Simulation summary

With PBEsol, we obtain for ordered GaAs0.8Sb0.2 [R3m] a V/N of 23.8 Å3/atom.

Calculations on PdPt2Ni [Pmmm] with PBE yield a V/N of 14.5 Å3/atom.

Calculations on MoSeTe [Pmn21] with rVV10 yield a V/N of 24.9 Å3/atom.

Calculations on WHfO4 [Pmn21] with PET-MAD-S 1.6 (machine-learned potential) yield a V/N of 11.9 Å3/atom.

With revPBE, we obtain for ordered Sn0.5Ge0.5Te [Cm] a V/N of 32.4 Å3/atom.

With PBEsol, we obtain for luzonite-type In0.25Ga0.75P a V/N of 21.3 Å3/atom.

Calculations on In4GaAs2Sb3 [Cm] with r2SCAN yield a V/N of 31.3 Å3/atom.

With SevenNet-0 (machine-learned potential), we obtain for ordered Sn0.5Si0.5O2 [C2221] a V/N of 17.8 Å3/atom.

With SevenNet-0 (machine-learned potential), we obtain for ordered Ge0.5SiSn0.5C [Cm] (remark: doubtful: it relaxed to a cell whose proportions differ from the given one's by over 8%) a V/N of 15.0 Å3/atom.

Calculations on ordered In0.5Ga0.5N [P3m1] with GFN1-xTB (tight binding) yield a V/N of 15.0 Å3/atom.

With LDA, we obtain for Hf2Si (dihafnium silicide) [I4/mcm] a V/N of 17.8 Å3/atom.

Calculations on Zn6Se3TeS2 [P2] with MACE-MPA-0 (machine-learned potential) yield a V/N of 21.3 Å3/atom.

With LAK, we obtain for zinc-blende tin carbide a V/N of 16.6 Å3/atom.

Calculations on SrZn2Cu3 [P6/mmm] with r2SCAN yield a V/N of 16.6 Å3/atom.

Calculations on ordered In0.5Ga0.5S [R3m] with PET-OMAD-S+D3(BJ) (machine-learned potential) yield a V/N of 22.2 Å3/atom.

Calculations on AgAl6 [C2/m] with EAM (force field) yield a V/N of 16.7 Å3/atom.

With PBEsol, we obtain for CoNiGeSi [Pmm2] a V/N of 11.9 Å3/atom.

Calculations on C (carbon) [R-3m] with LDA yield a V/N of 8.7 Å3/atom. Experiment gives C (Fd-3m) a volume of 5.67 Å³/atom (323 K, diffraction).

Calculations on beta-zirconium nitride bromide with PET-OMat-S+D3(BJ) (machine-learned potential) yield a V/N of 18.6 Å3/atom. As measured, ZrNBr (Pmmn) has a volume of 21.37 Å³/atom (diffraction).

Calculations on HfZrTiN3 [Imm2] with PBE yield a V/N of 11.3 Å3/atom.

With SevenNet-l3i5 (machine-learned potential), we obtain for ordered In0.4Ga0.4Al0.2As [Cm] a V/N of 26.0 Å3/atom.

Calculations on NaAgCl2 [Pmmn] with PET-MAD-S 1.6 (machine-learned potential) yield a V/N of 21.9 Å3/atom.

With PBEsol, we obtain for PdAl2 [Fm-3m] a V/N of 17.0 Å3/atom.

With PBEsol, we obtain for Rb2AgInBrCl5 [I4mm] a V/N of 28.1 Å3/atom.

Calculations on Pd3Sb2Se2 [C2/m] with RPBE yield a V/N of 22.2 Å3/atom.

Calculations on Lu4SO5 [C2] with r2SCAN yield a V/N of 15.2 Å3/atom.

With PBEsol, we obtain for Co3NiAg4Cu8 [P3m1] a V/N of 12.6 Å3/atom.

Calculations on ordered NaTa0.5Nb0.5O3 [P4/m] with MACE-MPA-0 (machine-learned potential) yield a V/N of 12.4 Å3/atom.

With PBE+D3(BJ), we obtain for Tl2Te5 [I4/m] a V/N of 34.7 Å3/atom.

With MACE-MPA-0 (machine-learned potential), we obtain for SnIrO4 [I41md] a V/N of 11.9 Å3/atom.

Calculations on ordered MoS1.5Se0.5 [P21/m] with PET-OMat-S+D3(BJ) (machine-learned potential) yield a V/N of 18.1 Å3/atom.

Calculations on CuAu-type NaBi with PET-MAD-S 1.6 (machine-learned potential) yield a V/N of 28.3 Å3/atom.